Computed values

* tetragonal ordered MnIn0.5Ga0.5 in P4/mmm: TM V/N 14.8 A^3/atom
* rhombohedral HgAlSbSe in R3m: vdW-DF-cx (remark: without LO-TO splitting) highest phonon wavenumber at q = 0 (without LO–TO splitting) 338 1/cm
* tetragonal carbon dioxide in P42/mnm, under 4 GPa pressure: LDA V/N 10.5 A^3/atom [experiment: CO2 (Pa-3) at ambient pressure: volume 14.82 Å³/atom (150 K, diffraction)]
* orthorhombic Ni5Cu2Au2 in Immm, (001)-plane biaxial strain: +2%, cell clamped out of plane: EAM (force field) energy difference ΔE with respect to the unstrained lattice 7.790 meV per atom, mean biaxial stress (tension positive) 4.671 GPa